DFT results

crystal & symmetry & system & theory & volume per atom [Å3/atom] & expt. \\
\hline
monoclinic magnesium zinc beryllium telluride (MgZnBe2Te4) & Pc & - & DFT-r2SCAN & 26.6 & - \\
rhombohedral scandium aluminum oxide (ScAl7O12) & R3c & - & DFT-r2SCAN & 8.9 & - \\
monoclinic In8Ge7O28C & Cm & no spin & DFT-r2SCAN & 12.5 & - \\
ZrN & P63/mmc & - & DFT-r2SCAN & 12.3 & ZrN (Fm-3m): volume = 11.99 Å³/atom (diffraction) \\
RbKTl2Te4 & I422 & - & r2SCAN+rVV10 & 35.4 & - \\
triclinic Bi10Ge4O23 & P1 & - & HSEsol & 15.0 & - \\
EuHg4P12Te & P-6 & - & r2SCAN+rVV10 & 22.1 & - \\
monoclinic VGaNa2K2N4 & P21/c & - & DFT-r2SCAN & 15.4 & - \\